DFT results

- FeNbNi2O6 (R3, rhombohedral): PBE+U V/N 10.8 A^3/atom
- AlTiZr2 (R-3m, rhombohedral): SevenNet-0 (machine-learned potential) V/N 20.1 A^3/atom
- Ag3Au (Pmmn, orthorhombic), uniaxial strain ε = -2.4% along [010]: DFT (PBEsol) V/N 16.6 A^3/atom
- CHfN5Ti5 (Cm, monoclinic): DFT (PBE) V/N 10.1 A^3/atom
- LiInO2 (P-6m2): DFT-LDA V/N 11.8 A^3/atom
- O2Ti (P3221, trigonal), +1.5% biaxial strain parallel to (0001): DFT-LDA V/N 15.6 A^3/atom [lab value: unstrained O2Ti (P42/mnm): volume = 10.41 Å³/atom (diffraction)]
- Ge2MgN4Sn (Cm, monoclinic), at a pressure of 5 GPa: DFT (PBEsol) V/N 12.8 A^3/atom
- InSbSeTe2 (Imm2, orthorhombic): rev-vdW-DF2 V/N 30.2 A^3/atom
- MnO3V (R-3, rhombohedral): SevenNet-0 (machine-learned potential) V/N 11.1 A^3/atom
- LuAlO3 (R3m): MACE-MPA-0 (machine-learned potential) V/N 11.4 A^3/atom
- Zr2Ir3Pt3B2 (P4mm): MACE-MPA-0 (machine-learned potential) (remark: doubtful: it relaxed to a cell whose proportions differ from the given one's by over 8%) V/N 15.0 A^3/atom
- ordered Hf0.8Zr0.2Se2 (P-3m1, trigonal), -0.8% biaxial strain parallel to (0001): r²SCAN+D3(BJ) V/N 24.9 A^3/atom
- B20 CoGe (P213, cubic), at a pressure of 2 GPa: r2SCAN meta-GGA V/N 11.9 A^3/atom
- CoIrO6Sr3 (R-3c, rhombohedral): CHGNet 0.3.0 (machine-learned potential) V/N 13.9 A^3/atom
- Sc2ZrAs2Se2 (Pmmm), -1% biaxial strain in the (001) plane: DFT-LDA V/N 20.8 A^3/atom
- TiVP4O14 (P1), -2% biaxial strain in the (001) plane: DFT (PBE) V/N 13.1 A^3/atom